Calculated properties

Compound & Symmetry & Case & observed & Functional & Result \\
\hline
TiRuO₃ & Cc, No. 9 & - & - & SevenNet-l3i5 (machine-learned potential) & ΔE_f -1.89 eV per atom \\
MoFeB₂ & Pmc2₁, No. 26 & - & - & PBEsol & total magnetic moment per atom 0.37 μ_B/atom \\
YScIn₂N₄ & Cm, No. 8 & +2% biaxial (100) strain at constant perpendicular cell length & - & r2SCAN & calculated smallest valence-to-conduction band gap at the same k-point 1.457 eV \\
Cu2AlGaO4 & P-3m1 & -2.4% biaxial strain in the (10-10) plane & unstrained CuAl0.5Ga0.5O2 (alloy, R-3m): band gap 2.84 eV (optical absorption) & rev-vdW-DF2 & calculated energy gap 1.40 eV \\